Calculated properties

[G0W0 with the Bethe-Salpeter equation (from r2SCAN)] tetragonal LiGaS2 in I-42d: calculated optical gap by G0W0 and the Bethe-Salpeter equation = 4.74 eV, energy of the lowest direct exciton by G0W0 and the Bethe-Salpeter equation = 4.74 eV, calculated binding energy of the exciton that the optical gap counts = 0.24 eV; vs measured: LiGaS2 (Pna21): optical gap 4.02 eV (at 80 K, from a Tauc plot of absorption, on a single crystal)
[DFT-r2SCAN] monoclinic LiMgIr2As in Cc: shear modulus = 35 GPa, Young's modulus = 95 GPa
[DFT-r2SCAN] hexagonal Fe6CdGe6 in P6/mmm: energy of formation = 0.1 eV/atom
[DFT-HSE06] triclinic Mg4TiSi3O12 in P1: calculated least direct gap = 6.32 eV, density = 3.21 g/cm³
[DFT-PBE] tetragonal CsMnF4 in P4/mbm: net moment = 0.7 μB/atom
[DFT-r2SCAN] Fe3Zn in Pm-3m: net moment = 1.9 μB/atom
[DFT-r2SCAN] monoclinic Rb3GdF6 in P2_1/c: energy of formation = -3.5 eV/atom
[LAK] tetragonal Li6AlP3 in I-4m2: energy of formation = -0.8 eV/atom
[r2SCAN+U+rVV10] rhombohedral CsMnCl3 in R-3m: density = 3.55 g/cm³, energy above competing phases = -22 meV/atom; vs measured: density 3.48 g/cm³ (CsMnCl3 I (rhombohedral, 9-layer), immersion)
[DFT-r2SCAN] rhombohedral Li5Pt2H12 in R-3m: net moment = 0.0 μB/atom
[DFT-r2SCAN] trigonal Th2CO2 in P-3m1: net moment = 0.0 μB/atom
[r2SCAN+U] monoclinic TiVO4 in Pc: energy of formation = -2.8 eV/atom
[DFT-r2SCAN] rhombohedral Co2Ni2Be3Si in R-3m: density = 6.67 g/cm³, energy above competing phases = 17 meV/atom, cohesive energy = 4.81 eV/atom, states at Fermi level = 0.38 per eV per atom
[DFT-r2SCAN] tetragonal SrAg2Si2 in I4/mmm: volume = 20 Å³/atom; vs measured: volume 20.11 Å³/atom (diffraction)
[DFT-r2SCAN] tetragonal Ba5Mn6C2P6 in I4/mmm: energy of formation = -0.8 eV/atom
[r2SCAN+U] trigonal KVWCl6 in P3: energy of formation = -1.5 eV/atom
[DFT-r2SCAN] trigonal Cs2CrO4 in P-3m1: volume = 22 Å³/atom; vs measured: Cs2CrO4 (Pnma): volume 20.71 Å³/atom (diffraction)
[DFT-r2SCAN] tetragonal PrRhTe in I4_1md: volume = 24 Å³/atom
[DFT-PBE] rhombohedral Cu4Mn3O8 in R-3m: density = 5.48 g/cm³, energy above competing phases = 42 meV/atom, cohesive energy = 4.52 eV/atom
[r2SCAN+U] CrOF in Pnma: density = 4.33 g/cm³, energy above competing phases = 91 meV/atom
[r2SCAN+rVV10] Pt2Te3 in R-3m: volume = 24 Å³/atom; vs measured: volume 23.54 Å³/atom (diffraction)
[DFT-r2SCAN] HfRuSb in P-62m: density = 11.97 g/cm³, energy above competing phases = 165 meV/atom, cohesive energy = 5.56 eV/atom, states at Fermi level = 0.59 per eV per atom
[DFT-r2SCAN] orthorhombic Ca3Ga2Ge2 in Immm: density = 4.01 g/cm³, energy above competing phases = -16 meV/atom, cohesive energy = 3.52 eV/atom, states at Fermi level = 0.24 per eV per atom
[DFT-r2SCAN] hexagonal CeRu3Ga2 in P6/mmm: energy of formation = -0.4 eV/atom